DFT results

DFT-r2SCAN run on MnGa₄ (No. 229), +2% (001) biaxial strain, out-of-plane dimension fixed finished: magnetic moment per atom = 0.00 μB per atom
DFT-PBEsol run on Mn5Ir (C2/m) (remark: not the ground state) finished: magnetic moment per atom = 0.21 μB per atom
DFT (LDA) run on CeCuSeTe (No. 166) finished: magnetic moment per atom = 0.23 μB per atom
optB88-vdW run on Mn₂CoSn (No. 216), +2% (111) biaxial strain, out-of-plane dimension fixed (remark: doubtful: the run may have ended in a false, metastable or unconverged electronic or spin state) finished: magnetic moment per atom = 1.96 μB per atom [expt.: unstrained Mn2CoSn (F-43m): saturation moment per atom 0.745 μB (polycrystal, 5 K, SQUID)]
DFT-HSE06 run on Gd3Pd5RhIn3 (Imm2) finished: magnetic moment per atom = 1.82 μB per atom
r2SCAN+SOC run on NbRhCo₄ (No. 216) finished: magnetic moment per atom = 1.15 μB per atom
SCAN run on Ti4N (Pm-3m), on the lattice of Zr4N finished: magnetic moment per atom = 0.24 μB per atom
AM05 run on Y4NbV3Si4 (I-42m) finished: magnetic moment per atom = 0.00 μB per atom
rVV10 run on ordered VTe₀.₅Se₁.₅ (No. 164) finished: magnetic moment per atom = 0.25 μB per atom
LDA+SOC run on TiAl3-type VPt₃ finished: magnetic moment per atom = 0.07 μB per atom [expt.: saturation moment per atom 0.025 μB (4.2 K, high-field magnetization to 150 kOe)]
AM05 run on MnPt5 (Cmmm) finished: magnetic moment per atom = 0.76 μB per atom
AM05 run on Ni₂AuIn (No. 123), cell parameters taken from Pd₂AuIn finished: magnetic moment per atom = 0.00 μB per atom
LC-ωPBE run on CsLiMnTe₂ (No. 119) (remark: not the ground state) finished: magnetic moment per atom = 1.00 μB per atom
HSEsol run on Sr₂ScRuO₆ (No. 225), cell parameters taken from Ba₂ScRuO₆ finished: magnetic moment per atom = 0.30 μB per atom
DFT-r2SCAN run on ordered TiCd₀.₇₅Hg₀.₂₅ (No. 139) finished: magnetic moment per atom = 0.61 μB per atom
MS-B86bl run on PrIrSi (No. 129) (remark: 4f moments left out) finished: magnetic moment per atom = 0.04 μB per atom